First-principles data

At the PBE level, a neutral missing cobalt atom in FeCoF4 (Cmmm, No. 65) (24-atom cell) (remark: doubtful: the moment doesn't fit the electron count, so bands are partly filled on this k-mesh) shows a total spin moment ms of the cell of 8.876 μ_B and a max. atomic spin moment ms of 3.876 μ_B. According to PBEsol, PtAu (P4/mmm, No. 123) has a unit-cell parameter a of 2.813 Å and a unit-cell parameter c of 4.033 Å. At the revPBE level, a TiWO5(100) slab (Pmn2_1, No. 31) (3.8 Å film) shows an ionisation energy of 6.56 eV. At the PBE+D3(BJ) level, an atomically thin sheet of beta-PbO (Pbcm, No. 57) (2 layers) shows an ionisation energy of 4.69 eV. According to PBEsol, a lacunar spinel Mo4GaS8(001) slab (F-43m, No. 216) (9.7 Å film) has a mean nearest-neighbor separation of 2.306 Å, a vertical distance between the film's topmost and bottommost nuclei of 7.493 Å and a shortest interatomic distance of 2.265 Å. According to PET-OMat-S (machine-learned potential), a neutral missing strontium atom (site 2 of 2) in Sr4MgZnN4 (Cmmm, No. 65) (30-atom cell, from the pure elements) has an E_form of 4.65 eV. At the LAK level, a neutral missing tellurium atom (next to 1 Bi and 2 Sb) in a sheet of Bi2InSbTe6 (20-atom cell) (remark: doubtful) shows an ionisation energy of 4.58 eV. According to PBEsol, a Ga3Al2AsSb4(010) slab (Cm, No. 8) (4.3 Å film) has an ionisation energy of 5.06 eV. At the revTPSS level, Cs2TiCl6 (Fm-3m) (remark: doubtful: it includes the strain energy of another functional's geometry) shows a formation energy per atom of -1.90 eV atom⁻¹. As measured, Cs2TiCl6 (Fm-3m) has a formation enthalpy of -1797 kJ/mol. According to LDA, an orthorhombic RhGe(001) slab (6.5 Å film) has an electron work function of 4.77 eV. According to PBEsol, HfTiN (Cmmm, No. 65) (remark: without LO-TO splitting) has a highest optical phonon frequency at Γ of 617 cm^-1. According to MACE-MPA-0 (machine-learned potential), MgCu2 (I4_1/amd, No. 141) has a cell volume per atom of 14.6 A^3/atom. Experimentally, MgCu2 (Fd-3m) has a volume of 14.42 Å³/atom (diffraction). According to HSE06@PBE, Li3NbS4 (P-43m, No. 215) has a computed largest Eg near the Fermi energy of 4.057 eV and a computed occupied-unoccupied gap of 4.057 eV. According to LAK, TiMoN2 (P3m1, No. 156) has a density of states within about 0.4 eV of the Fermi energy of 0.492 states/eV per atom. According to PBE, a rutile-type SiO2(110) slab (9.0 Å film) has an EA of 4.32 eV. When SiO2 (amorphous) is measured, the electron affinity is 0.9 eV (300 K, approximate). At the PBE level, Te substituting for I in rock-salt RbI (Fm-3m) (1 in 16) shows a unit-cell parameter a of 7.491 Å, a doped-site bond distance d_avg, averaged over the 6 nearest neighbours of 3.771 Å and an atomic volume change ΔΩ/Ω0 of 0.244 %.